SevenNet-0 (machine-learned potential) predicts that Hf2Mn3Ir [R-3m] (-1% biaxial strain in the (11-20) plane) (remark: not the ground state; doubtful: it relaxed to a cell whose proportions differ from the given one's by over 8%) has an atomic volume of 14.6 Å³ per atom.
hybrid DFT (HSE06) predicts that Ga4P2AsSb [I-42m] has a computed band gap of 1.36 eV.
Measurements on CdO (Fm-3m) find a volume of 12.94 Å³/atom (diffraction). vdW-DF3-opt2 predicts that wurtzite cadmium oxide (Cmc2₁ starting structure) has an atomic volume of 16.6 Å³ per atom.
DD-PBE0 gives AlIn3Sc2N6 [Cmmm] (lattice parameters set to Sc2Ga3AlN6 values) a computed Eg^dir of 3.618 eV.